Benchmark for C6H4AgNO2 (P21/c)

### Volume
| source | value | notes |
|---|---|---|
| r2SCAN+rVV10 | 9.82 Å³/atom | calculated |
| expt. | 10.17 Å³/atom | 110 K, diffraction |